Crystal, Symmetry, Case, Theory, Remark, Result, lab value
PtCd2Zn, P4/mmm, +1% uniaxial strain along [001], LDA, doubtful, strain energy 0.135 meV/atom, -
KLaRu2O6, P4/mmm, +3.6% shear strain between [110] and [001], PBEsol, doubtful, magnetization M 0.1 μ_B/atom, -
ZrHfBaSrO6, P4/mmm, -, HSE03, -, theoretical direct band gap 4.939 eV, -
Cu3Au-type Cu3Pd, -, -, PBEsol, -, lowest zone-centre optic mode frequency (negative when imaginary) 152.6 cm^-1, -
YGe2, P6/mmm, -, PBE, -, DOS near E_F (about ±0.2 eV) 0.460 states/eV per atom; ⟨v_F⟩ 7.061 10⁵ m/s, -
Cd2PbS3, Cc, -2.4% uniaxial deformation along [010], PBEsol, -, average volume per atom 27 A^3/atom, -
TaAlO4, Cmc21, -, r2SCAN, doubtful, effective mass of electrons 2.09 m₀, -
LiH, Fm-3m, -3% uniaxial strain along [110], MACE-MPA-0 (machine-learned potential), without LO-TO splitting, top zone-centre optical mode 729 cm^-1, unstrained LiH (Fm-3m): highest zone-centre phonon = 592.4 cm⁻¹
Cd2SSe, Cm, -, Stillinger-Weber (force field), -, average volume per atom 26 A^3/atom, -
WGeSi, I4mm, -, WC, -, DOS near E_F (about ±0.2 eV) 0.180 states/eV per atom; ⟨v_F⟩ 4.740 10⁵ m/s, -
epsilon-Bi2O3, -, -, SevenNet-0+D3(BJ) (machine-learned potential), -, formation energy from the elements -1.3 eV atom⁻¹, "Bi2O3 (monoclinic, P21/c): formation enthalpy = -574 kJ/mol (298 K)"
TiN, Fm-3m, on the lattice of ZrN, optB86b-vdW, -, DOS at E_F 0.610 states/eV per atom; ⟨v_F⟩ 5.285 10⁵ m/s, -